## In3BP4 [R3m]
DFT (PBEsol) results
V/N: 21.9 Å³/atom

## LiNbO3-type TiMnO₃, at 5 GPa
rigid-ion Morse (force field) results
V/N: 10.5 Å³/atom
experimental value: TiMnO3 (R-3) at ambient pressure: volume 10.89 Å³/atom (diffraction)

## C2H6Zn [P21/c], at 1 GPa
PBEsol+D3(BJ) results
V/N: 8.0 Å³/atom

## Cu5Zn4Al [P4/mmm]
DFT (r2SCAN) results
V/N: 12.5 Å³/atom